Simulation summary

HSE03 predicts that hexagonal MgZnSe$_2$ in P$\bar{6}$m2, No. 187 has a calculated band gap of 0.83 eV. DFT-PBEsol predicts that orthorhombic Hg$_3$TeSe$_2$ in Cmc2$_1$, No. 36 (-1% uniaxial strain along [001]) has an energy relative to the unstrained cell of 0.570 meV/atom and a uniaxial stress, positive in tension of -0.582 GPa. HSEsol predicts that cubic NiIn$_4$ in Im$\bar{3}$m, No. 229 (remark: doubtful) has a density of states within about 0.2 eV of the Fermi level of 0.437 states/eV per atom, a shear modulus (Hill average) of 22.25 GPa, a Young's modulus (Hill average) of 60.52 GPa, a Poisson's ratio (Hill average) of 0.360, a longitudinal speed of sound in a polycrystal of 3.611 km/s and a transverse speed of sound in a polycrystal of 1.688 km/s. RS-DDH predicts that monoclinic BaSrBi$_4$O$_8$ in Cm, No. 8 has a calculated band gap of 4.14 eV. LDA+SOC gives Ta in Im-3m a density of states within about 0.2 eV of the Fermi level of 1.431 states/eV per atom and a mean Fermi velocity of 5.729 10⁵ m/s. HSE12 gives CsRb2Au3Sb2 in R-3m (on the lattice of CsK2Au3Sb2) a calculated smallest direct gap of 1.839 eV and a median energy of the optical transitions of 3.666 eV. PET-OMAD-S (machine-learned potential) predicts that rhombohedral Ag$_6$BiPS$_6$ in R3, No. 146 (remark: without LO-TO splitting) has a highest zone-center phonon of 426 cm⁻¹. r2SCAN+D3(BJ) gives ruthenocene (C$_{10}$H$_{10}$Ru) (+4.5% shear strain between [100] and [001]) an electron effective mass of 1.38 electron masses. DFT-r2SCAN gives VRu3 in I4/mmm a calculated band gap of 0.00 eV. DFT-PBEsol gives A15 Mo3Si in Pm-3n a reflectance at 589 nm of 56.07 %, a refractive index at 589 nm of 4.138, a refractive index at 193 nm of 1.783 and an extinction coefficient at 193 nm of 2.683. DFT-HSE06 predicts that KYbSe2 in P63/mmc has a volume of 28.1 Å³ per atom. Measurements on KYbSe2 (R-3m) find a volume of 27.68 Å³/atom (293 K, diffraction). DFT-r2SCAN gives Ta5Ti3 in Im-3m (on the lattice of Ta5W3) a mean distance to the nearest neighbour of 2.810 Å and a mean distance from the Ti site to its 8 nearest neighbours of 2.810 Å. DFT-r2SCAN gives tetragonal Cu$_2$AuGaSe$_4$ in I$\bar{4}$2m, No. 121 (-2% biaxial strain in the (100) plane) a lattice constant c of 10.83 Å, a density of 6.690 g/cm³, a mean distance to the nearest neighbour of 2.404 Å, a shortest distance from Au to its first shell of neighbours of 2.550 Å, a longest distance from Au to its first shell of neighbours of 2.550 Å and a strain normal to the (100) plane of 3.216 %. optB88-vdW predicts that tetragonal TiPd$_4$Ge$_3$ in I4/mmm, No. 139 (remark: doubtful: it includes the strain energy of another functional's geometry) has a formation energy of -0.36 eV per atom. DFT (LDA) gives tetragonal NpFe$_2$Si$_2$ in I4/mmm, No. 139 (+1.5% biaxial strain in the (001) plane) a density of states within about 0.2 eV of the Fermi level of 2.982 states/eV per atom and a largest spin moment on one atom of 0.000 μB. MEAM (force field) gives Pd7Al3 in C2/m a lowest optical phonon at the zone centre (negative if imaginary) of 71.54 cm⁻¹. DFT (LDA) gives trigonal SnHf$_2$S$_2$Se$_4$ in P3m1, No. 156 (remark: doubtful: it includes the strain energy of another functional's geometry) a formation energy of -1.08 eV per atom. AM05 gives CaLa3Te4 in Cmmm (on the lattice of SrLa3Te4) a density of states within about 0.2 eV of the Fermi level of 0.603 states/eV per atom. PBEsol+DMFT predicts that tetragonal Ta$_2$Co$_3$NiSi$_4$ in P$\bar{4}$m2, No. 115 has a calculated band gap of 0.00 eV. SevenNet-l3i5 (machine-learned potential) gives trigonal UCu$_2$P$_2$ in P$\bar{3}$m1, No. 164 (+2.25% biaxial strain in the (10-10) plane) an energy relative to the unstrained cell of 8.062 meV/atom and a mean in-plane stress, positive in tension of 3.441 GPa. HSE12s predicts that tetragonal Hf$_5$Sb$_4$ in I4/m, No. 87 has a density of states within about 0.2 eV of the Fermi level of 0.748 states/eV per atom. DFT-PBEsol gives cubic WCu$_7$ in Fm$\bar{3}$m, No. 225 a bulk modulus of 183 GPa. DFT-PBEsol gives tetragonal Ta$_2$Mn$_3$Al in P4/mmm, No. 123 (-2.4% biaxial strain in the (110) plane) a lattice constant a of 3.028 Å, a lattice constant c of 8.564 Å, a density of 11.72 g/cm³, a mean distance to the nearest neighbour of 2.521 Å, a shortest distance from Ta to its first shell of neighbours of 2.535 Å and a longest distance from Ta to its first shell of neighbours of 3.028 Å. DFT (LDA) predicts that monoclinic C$_4$H$_4$I$_2$ZnN$_2$ in C2/c, No. 15 (on the lattice of C4H4I2HgN2) has a hole mass (harmonic mean over directions) of 0.738 m_e. DFT-PBEsol predicts that orthorhombic lithium stannate (Li$_2$SnO$_3$) in Cmc2$_1$, No. 36 has a formation energy of -1.84 eV per atom. MACE-MPA-0 (machine-learned potential) predicts that ZnZrO3 in Pnma has a bulk modulus of 170 GPa. DFT (LDA) predicts that CoNi3Ge2 in P4mm (+2.4% biaxial strain in the (001) plane, other dimensions held) has a density of states within about 0.2 eV of the Fermi level of 0.747 states/eV per atom. vdW-DF-C09 gives trigonal Ti$_6$In$_2$N in P$\bar{3}$m1, No. 164 (at 1.5 GPa) a density of states within about 0.2 eV of the Fermi level of 1.203 states/eV per atom. DFT-PBEsol gives Pt4CoAl5 in P4/mmm a density of states within about 0.2 eV of the Fermi level of 0.381 states/eV per atom, a spin polarisation near the Fermi level of 1.83 %, a shear modulus (Hill average) of 41.67 GPa, a Young's modulus (Hill average) of 116.8 GPa, an elastic constant C11 of 208.2 GPa and an elastic constant C12 of 184.6 GPa. DFT-PBEsol gives tetragonal B$_4$P$_3$As in I$\bar{4}$2m, No. 121 (-1% uniaxial strain along [001]) (remark: without LO-TO splitting) a highest zone-center phonon of 808 cm⁻¹. DFT-HSE06 gives trigonal Zr$_2$N$_2$Te in P$\bar{3}$m1, No. 164 (remark: doubtful: it includes the strain energy of another functional's geometry) an energy relative to the P63/mmc structure of 7.98 meV/atom. M06-SX predicts that rhombohedral Hf$_3$Te$_2$Se in R32, No. 155 has a calculated band gap of 0.00 eV.